Calculated properties

Within GGA-PBE, orthorhombic Sr₂Pt₂Cd [Immm, #71] is found to have an average volume per atom of 25.5 Å³/atom. When Sr2Pt2Cd (Immm) is measured, the volume is 24.86 Å³/atom (293 K, diffraction).
hcp rhenium [P6₃/mmc, #194] was studied in r²SCAN, where its average volume per atom equals 14.7 Å³/atom. Measurements on Re (P63/mmc) find a volume of 14.71 Å³/atom (diffraction).
B33 HfNi [Cmcm, #63] was studied in r²SCAN, where its average volume per atom equals 16.0 Å³/atom.
Within r²SCAN+rVV10, tetragonal AgAlGeSe₄ [I4̄, #82] is found to have an average volume per atom of 24.8 Å³/atom.
Within r²SCAN, NaH [Fm-3m] is found to have an average volume per atom of 13.6 Å³/atom. When it is measured, the volume is 14.53 Å³/atom (diffraction).
cubic YOs₂ [Fd3̄m, #227] was studied in GGA-PBE, where its average volume per atom equals 18.1 Å³/atom.
Within r²SCAN+rVV10, TaNb4Te3S [Cm] is found to have an average volume per atom of 20.3 Å³/atom.
ilmenite sodium metabismuthate was studied in HSE, where its average volume per atom equals 14.4 Å³/atom. In the lab, it shows a volume of 14.31 Å³/atom (diffraction).